* KPF6(11-20) slab [R-3], t_film = 7.3 Å: DFT (r2SCAN) mean distance to the nearest neighbour 1.760 Å, distance between the film's outermost nuclei 6.043 Å, shortest distance between two atoms 1.598 Å
* Ti2WRu [P4/mmm]: DFT (PBEsol) formation energy -0.36 eV/atom
* SrCu3O4 [Cmmm], neutral strontium vacancy, supercell of 32 atoms: DFT (r2SCAN) (remark: doubtful) net spin moment of the cell 2.001 μB, largest spin moment on one atom 0.527 μB
* CrRu2Zn(110) slab [P4/mmm], t_film = 4.1 Å: DFT (r2SCAN) work function 4.71 eV
* ScGa3Al2N6 [P-4m2], neutral gallium on the aluminum site, supercell of 48 atoms: DSH theoretical widest gap near the Fermi level 4.154 eV, theoretical gap between filled and empty levels 4.154 eV
* Pt3Te8 [R-3]: hybrid DFT (HSE06) theoretical band gap 0.00 eV
* YRhGe [Pnma], (110) surface, 3.6 Å film: DFT (PBEsol) work function 3.17 eV
* P [P-3m1], 2D form, 3 ML: rev-vdW-DF2 ionization energy 5.47 eV
* Sb3Se2 [R-3m], Te substituting for Se, 1 in 14: r2SCAN-L density of states within about 0.4 eV of the Fermi level 0.507 states/eV per atom
* orthorhombic AgInSe2(100) slab, t_film = 3.7 Å: DFT (r2SCAN) electron affinity 3.65 eV
* NbMo3 [P4/mmm], tin substituting for niobium, on 1 of 8 sublattice sites: DFT (r2SCAN) lattice constant a 4.512 Å, lattice constant c 3.187 Å, mean distance from the doped site to its 8 nearest neighbours 2.811 Å, change in volume per atom 0.442 %
* Sc3Ru2Ni [P4/mmm], (110) surface, 9.0 Å film: DFT (r2SCAN) density of states within about 0.2 eV of the Fermi level 0.730 states/eV per atom
* CoCu7(010) slab [P21/m], t_film = 6.2 Å: HSEsol theoretical band gap 0.00 eV
* La2ScInO6 [P21/c]: DFT (LDA) theoretical band gap 3.59 eV
* PbSnSSe [R3m], (11-20) surface, 6.3 Å film: DFT (PBEsol) (remark: doubtful: the cells may differ in a second way, such as a distortion that only some of them made, so their differences needn't come from the stated change) electron affinity 4.00 eV
* scheelite-type BaMoO4 [I41/a], Ti substituting for Mo, 1 in 4: DFT (r2SCAN) substitution energy 2.47 eV
* Ti2CuAl [P3m1], silicon substituting for aluminum (next to 6 Al, 3 Cu and 3 Ti), on 1 of 8 sublattice sites: hybrid DFT (HSE06) (remark: doubtful: the cell isn't fully relaxed) substitution energy 0.20 eV
* Ta2ReS5Se [Cm], neutral Ta vacancy, 36-atom cell, from the pure elements: rVV10 formation energy 6.06 eV
* PdGeTe [P213]: DFT (r2SCAN) lattice constant a 6.329 Å
* AgGaTe2 [I-42d], tin substituting for tellurium, on 1 of 16 sublattice sites: DD-PBE0 theoretical widest gap near the Fermi level 0.456 eV, theoretical gap between filled and empty levels 0.456 eV; vs lab value: undoped AgGaTe2 (chalcopyrite, I-42d): band gap = 1.32 eV (298 K, direct)
* Sb2Se3 [P21/c], sheet, 1 layer: TM ionization energy 5.22 eV; vs lab value: Sb2Se3 (orthorhombic, Pbnm setting, Pnma): ionisation energy = 5.13 eV ((100) face, XPS valence band edge and secondary electron cut-off)
* TlNiGaF6(11-20) slab [P312], t_film = 5.2 Å: PBEsol+DMFT largest lasting moment of a d shell in the paramagnet 1.939 μB, largest instantaneous moment of a d shell 1.955 μB
* Pt3In2 [P63/mmc], Bi substituting for Pt, 1 in 24: optPBE-vdW density of states within about 0.4 eV of the Fermi level 0.293 states/eV per atom
* CdHgSSe [Pm], magnesium substituting for cadmium (site 1 of 2), on 1 of 8 sublattice sites: GW (G0W0 from r2SCAN) (remark: doubtful: the k-mesh, or the interpolation on it, may be too coarse) theoretical widest gap near the Fermi level 0.494 eV, theoretical gap between filled and empty levels 0.494 eV